DFT results

GaSnO2 (R-3m); DFT (r2SCAN); near-Fermi-level density of states (DOS, window half-width ≈ 0.2 eV): 0.093 states/eV per atom; free-carrier plasma energy averaged over all directions: 6.656 eV; free-carrier plasma energy in the ab plane: 8.073 eV; direction-averaged ρλ: 16.72 10⁻¹⁶ Ω m²; ρλ perpendicular to the c-axis: 11.46 10⁻¹⁶ Ω m²
WC-type VN; DFT (r2SCAN); bulk elastic modulus: 356 GPa [observed: VN (B1, Fm-3m): bulk modulus = 268 GPa (film on MgO substrate, may not reflect bulk value)]
BaCaZnAg (Amm2); PET-OMAD-S (machine-learned potential); wavenumber of the lowest-lying optical phonon at the Brillouin zone centre (negative if imaginary): 75.88 1/cm
zinc blende ZnS, -1% uniaxial strain parallel to [001]; DFT (r2SCAN); volume: 19 Å3/atom [observed: unstrained ZnS (F-43m): volume = 19.84 Å³/atom (diffraction)]
Ba4Ca3ScSb4 (I-42m); DFT (PBEsol); volume: 35 Å3/atom
Be2GeSiP4 (I-4); MACE-MPA-0 (machine-learned potential); Voigt–Reuss–Hill shear modulus: 53.27 GPa; Young's modulus (Voigt–Reuss–Hill average): 133.3 GPa; C11: 134.9 GPa; C12: 65.42 GPa; C13: 67.41 GPa; C33: 135.0 GPa
Zr3SeS5 (R3); rVV10; wavenumber of the lowest-lying optical phonon at the Brillouin zone centre (negative if imaginary): 59.37 1/cm
In6AlN7 (R3m); GW (G₀W₀@r²SCAN); computed direct band gap: 0.420 eV